DFT results

r²SCAN predicts that trigonal ordered AlP0.5As0.5 (space group P3m1, no. 156) (under 1 GPa pressure) has a lowest Γ-point phonon frequency excluding acoustic modes (imaginary reported as negative) of 92.93 cm⁻¹, an orientation-averaged phonon thermal conductivity at 300 K of 61.83 W m-1 K-1, a κL perpendicular to c at 300 K of 68.75 W m-1 K-1, a c-axis phonon thermal conductivity κph at T = 300 K of 47.98 W m-1 K-1 and an orientation-averaged phonon thermal conductivity at 300 K for isotopically pure material of 61.83 W m-1 K-1.
M11 predicts that tetragonal In2BP3 (space group I-4m2, no. 119) has a theoretical lowest direct band-gap energy E_dir of 5.447 eV.
PET-OMat-S (machine-learned potential) predicts that tetragonal CaSrSi (space group P42/mmc, no. 131) has a shear modulus (VRH average) of 19.29 GPa, a polycrystalline Young's modulus (Hill) of 48.22 GPa, an elastic constant C11 of 58.53 GPa, an elastic constant C12 of 27.50 GPa, an elastic constant C13 of 10.96 GPa and an elastic constant C33 of 73.46 GPa.
HSE gives NaIrS2 (space group R-3m) a theoretical lowest direct band-gap energy E_dir of 2.279 eV.
HSE predicts that rhombohedral VB2 (space group R-3m, no. 166) (-1.6% [0001] uniaxial strain) has a cell volume per atom of 8.0 Å3/atom. In the lab, unstrained VB2 (P6/mmm) shows a volume of 7.82 Å³/atom (diffraction).
GGA-PBEsol predicts that Mg6CdZnSe8 (space group P4/mmm) has a cell volume per atom of 20.3 Å3/atom.
HSE gives CoVO3 (space group Cmcm) a theoretical band gap of 3.59 eV.
GGA-PBEsol predicts that chalcopyrite-type ZnGeP2 (under biaxial strain of -1.5% in the (001) plane) has a cell volume per atom of 19.4 Å3/atom. Experimentally, unstrained ZnGeP2 (I-42d) has a volume of 20.05 Å³/atom (diffraction).
GGA-PBEsol predicts that tetragonal InNb5 (space group P4/mmm, no. 123) has a cell volume per atom of 18.1 Å3/atom.
r²SCAN gives tetragonal ordered Cd0.2Zn0.8Se (space group I-4m2, no. 119) (remark: without LO-TO splitting) a maximum zone-center phonon frequency (no LO-TO splitting) of 236 cm⁻¹.
GGA-PBEsol predicts that AgInZrSe3 (space group P21/m) has a K0 of 37 GPa.
GGA-PBEsol gives KRb3AuICl2 (space group Pm) an ε(0) of 6.0.
r2SCAN+D4+SOC gives Cd3HgSTe3 (space group R3m) (remark: doubtful: it includes the strain energy of another functional's geometry) a ΔHf of -0.49 eV/atom.
HSE predicts that orthorhombic LiAgRh4 (space group Pmmm, no. 47) ([010], [001] shear strain component = +1.2%) has a lowest Γ-point phonon frequency excluding acoustic modes (imaginary reported as negative) of 74.69 cm⁻¹.
r²SCAN predicts that orthorhombic WMnB4 (space group Immm, no. 71) has a cell volume per atom of 8.6 Å3/atom.
PET-OMAD-S+D3(BJ) (machine-learned potential) predicts that TiSi2C3 (space group P3m1) has an elastic constant C44 of 36.76 GPa and a νH of 0.318.
r²SCAN gives NbPd2Al (space group P4/mmm) (at 6 GPa) a dilatation ΔV/V of -2.918 %.
Stillinger-Weber (force field) gives CdHg3Zn4Te8 (space group P3m1) a lowest Γ-point phonon frequency excluding acoustic modes (imaginary reported as negative) of 15.91 cm⁻¹.
MS1 gives tetragonal Ni4CuRh3 (space group P4/mmm, no. 123) (remark: doubtful: it includes the strain energy of another functional's geometry) a ΔHf of 0.07 eV/atom.
mBEEF predicts that rhombohedral SnMn2CdO6 (space group R3, no. 146) (cell parameters taken from ZnMn2SnO6) has a magnetic moment of 0.80 μ_B/atom.
PBEsol+DMFT predicts that tetragonal Ir6MoZr (space group P4/mmm, no. 123) has a largest lasting magnetic moment of any d shell in the paramagnetic regime of 0.071 Bohr magnetons, a maximum instantaneous local moment of a d shell of 1.753 Bohr magnetons and a quasiparticle mass enhancement of 1.013.
GGA-PBEsol predicts that rhombohedral Au4LiY (space group R3m, no. 160) has a K0 of 117 GPa.
SevenNet-l3i5 (machine-learned potential) gives tetragonal Zn2La4SrBaO10 (space group I422, no. 97) a shear modulus (VRH average) of 51.11 GPa, a polycrystalline Young's modulus (Hill) of 131.6 GPa, a highest Gamma-point phonon wavenumber of the calculated cell of 606.5 cm⁻¹, a ΔE_mix vs. I4/mcm BaLa2ZnO5 and I4/mcm SrLa2ZnO5 of 0.201 meV atom⁻¹, a νH of 0.287 and a polycrystalline longitudinal sound velocity of 5.171 km/s.
v2-sregTM gives monoclinic SnIn2BeAs2P2 (space group C2, no. 5) a theoretical lowest direct band-gap energy E_dir of 0.849 eV.
HSE predicts that TiIrAs (space group P-62m) (remark: without LO-TO splitting) has a maximum zone-center phonon frequency (no LO-TO splitting) of 290 cm⁻¹.
PET-OMat-S (machine-learned potential) gives LaAuZnGa2 (space group I-4m2) (remark: without LO-TO splitting) a maximum zone-center phonon frequency (no LO-TO splitting) of 215 cm⁻¹.
GGA-PBEsol gives rhombohedral AgAuF6 (space group R-3, no. 148) (remark: doubtful) an orientationally averaged effective hole mass (harmonic average) of 0.450 m_e.
r²SCAN predicts that rhombohedral SrClBr (space group R-3m, no. 166) has a theoretical lowest direct band-gap energy E_dir of 5.448 eV.
optPBE-vdW gives tetragonal ZnRbP (space group P4/nmm, no. 129) an elastic constant C44 of 7.62 GPa, a νH of 0.282, a polycrystalline longitudinal sound velocity of 3.320 km/s, an aggregate shear-wave velocity VS of 1.830 km/s and a θD from elastic constants of 207.9 K.
PBEsol0 predicts that CdO (space group P42/mnm) has a theoretical lowest direct band-gap energy E_dir of 1.688 eV. When CdO (Fm-3m) is measured, the smallest direct gap is 2.2 eV.
DFT-LDA gives tetragonal Co2RuNb (space group P4/mmm, no. 123) ([001], [110] shear strain component = +3%) a theoretical band gap of 0.00 eV.
GGA-PBEsol predicts that tetragonal In2AuAg3Y6 (space group I4mm, no. 107) has a K0 of 75 GPa.